Cs2LiFeC6N6 (Fm-3m): calculated and measured properties

Lattice constant a
- calculated, DFT (PBEsol): 10.44 Å
- experiment: 10.571 Å (diffraction)

Volume
- calculated, r²SCAN+rVV10: 17.79 Å³/atom
- calculated, MS1: 18.53 Å³/atom
- calculated, DFT (PBEsol): 17.76 Å³/atom
- calculated, MACE-MPA-0 (machine-learned potential): 17.99 Å³/atom
- calculated, DFT (r2SCAN): 18.24 Å³/atom
- experiment: 18.46 Å³/atom (diffraction)